PBE+U predicts that manganese zinc zirconium oxide (MnZnZrO4) (space group P4_322) has a unit-cell edge length a of 6.330 Å and a length of lattice vector c of 8.850 Å.
DFT (PBEsol) predicts that Cu2ZnSnSSe3 (space group Cm) ((001) biaxial strain, ε = +3%) has a unit-cell edge length a of 8.115 Å, a b of 8.169 Å, a length of lattice vector c of 6.730 Å, a density ρ of 5.404 g cm⁻³, a mean NN distance of 2.363 Å and a shortest Sn–neighbor distance in the first coordination shell of 2.494 Å.
Experimentally, MgTi2O5 (Cmcm) has a = 3.745, b = 9.728, c = 9.99 Å (diffraction, on the paper's own axes). Experimentally, MgTi2O5 (Cmcm) at ambient pressure has a density of 3.58 g/cm³. DFT (PBEsol) gives pseudobrookite-type MgTi2O5 (P = 5 GPa) a unit-cell edge length a of 3.706 Å, a b of 9.623 Å, a length of lattice vector c of 9.869 Å, a density ρ of 3.775 g cm⁻³, a mean NN distance of 1.875 Å and an average distance from the Ti site to its 6 nearest neighbors of 1.958 Å.
DFT (PBEsol) gives ordered Sn0.5Si0.5C (space group P-4m2) ((110) biaxial strain, ε = +3%) a unit-cell edge length a of 3.313 Å, a length of lattice vector c of 4.861 Å, a density ρ of 5.326 g cm⁻³, a mean NN distance of 2.005 Å, a shortest Si–neighbor distance in the first coordination shell of 1.949 Å and a maximum distance from Si to its first-shell neighbors of 1.949 Å.
DFT (PBEsol) gives ordered NiGe0.5Si0.5 (space group Pmc2_1) a unit-cell edge length a of 3.428 Å, a b of 5.630 Å, a length of lattice vector c of 5.183 Å, a density ρ of 7.241 g cm⁻³ and a mean NN distance of 2.293 Å.
rev-vdW-DF2 gives MnNiCl2I2 (space group Cm) (uniaxial strain ∥ [001]: +2.4%) a unit-cell edge length a of 12.50 Å, a b of 3.779 Å, a length of lattice vector c of 6.710 Å, a density ρ of 4.663 g cm⁻³, a mean NN distance of 2.574 Å and a shortest Mn–neighbor distance in the first coordination shell of 2.526 Å.
Measurements on unstrained ZnTe (hexagonal high-temperature form, P63mc) find a = 4.31, c = 7.09 Å (high-temperature form, above 430 C). Measurements on unstrained ZnTe (sphalerite type, F-43m) find a density of 5.641 g/cm³ (298 K, X-ray diffraction). DFT (PBE) predicts that wurtzite ZnTe (space group P6_3mc) ((0001) biaxial strain, ε = +2.4%) has a unit-cell edge length a of 4.465 Å, a length of lattice vector c of 7.091 Å, a density ρ of 5.236 g cm⁻³, a mean NN distance of 2.686 Å, a shortest Zn–neighbor distance in the first coordination shell of 2.686 Å and a maximum distance from Zn to its first-shell neighbors of 2.717 Å.
PBE+D3(BJ) predicts that NbW3Se8 (space group Pmm2) (+2.4% uniaxial strain along [100]) has a unit-cell edge length a of 3.396 Å, a b of 12.62 Å, a length of lattice vector c of 5.716 Å, a density ρ of 8.652 g cm⁻³, a mean NN distance of 2.540 Å and a shortest Nb–neighbor distance in the first coordination shell of 2.577 Å.
DFT (PBE) predicts that Lu5Ni2Cd4 intermetallic (space group Pbam) has a unit-cell edge length a of 7.833 Å, a b of 17.88 Å and a length of lattice vector c of 3.443 Å.
DFT (PBE) gives magnesium platinum arsenide (MgPtAs2) (space group R3m) a unit-cell edge length a of 4.191 Å, a length of lattice vector c of 19.39 Å, a density ρ of 6.237 g cm⁻³ and a mean NN distance of 2.448 Å.
DFT (PBEsol) gives Rb2SrSnIBr5 (space group Pmmm) (P = 1 GPa) a unit-cell edge length a of 5.714 Å, a b of 6.007 Å, a length of lattice vector c of 11.47 Å, a density ρ of 3.811 g cm⁻³, a mean NN distance of 3.090 Å and a shortest Rb–neighbor distance in the first coordination shell of 3.930 Å.
DFT (PBEsol) predicts that ordered CdS0.5Se0.5 (space group P3m1) has a unit-cell edge length a of 4.205 Å, a length of lattice vector c of 13.72 Å, a density ρ of 5.308 g cm⁻³, a mean NN distance of 2.557 Å, a shortest S–neighbor distance in the first coordination shell of 2.520 Å and a maximum distance from S to its first-shell neighbors of 2.544 Å.
In experiments on SrRuO3 (orthorhombic perovskite (GdFeO3 type), Pnma), a = 5.567, b = 5.53, c = 7.845 Å (300 K, Pbnm setting, x-ray and neutron diffraction, on the paper's own axes). In experiments on unstrained SrRuO3 (orthorhombic perovskite, Pnma), the density is 6518 kg/m³. DFT (PBEsol) gives SrRuO3 (space group Pnma) (-1% uniaxial strain along [001]) a unit-cell edge length a of 5.525 Å, a b of 7.822 Å, a length of lattice vector c of 5.478 Å, a density ρ of 6.641 g cm⁻³, a mean NN distance of 2.071 Å and a shortest O–neighbor distance in the first coordination shell of 1.976 Å.
DFT (PBEsol) gives CuAl3 (space group C2/m) (-1.2% uniaxial strain along [100]) a unit-cell edge length a of 8.873 Å, a b of 2.809 Å, a length of lattice vector c of 4.812 Å, a density ρ of 4.080 g cm⁻³, a mean NN distance of 2.641 Å and a shortest Cu–neighbor distance in the first coordination shell of 2.628 Å.
DFT (PBEsol) predicts that In4GaAs3Sb2 (space group Cm) ((010) biaxial strain, ε = -0.8%) has a unit-cell edge length a of 14.38 Å, a b of 4.395 Å, a length of lattice vector c of 10.59 Å, a density ρ of 5.687 g cm⁻³, a mean NN distance of 2.601 Å and a shortest Sb–neighbor distance in the first coordination shell of 2.637 Å.
DFT (PBEsol) gives SnSi2O6 (space group C222) (+1.2% uniaxial strain along [010]) a unit-cell edge length a of 5.211 Å, a b of 9.668 Å, a length of lattice vector c of 5.834 Å, a density ρ of 3.061 g cm⁻³, a mean NN distance of 1.654 Å and a shortest Si–neighbor distance in the first coordination shell of 1.616 Å.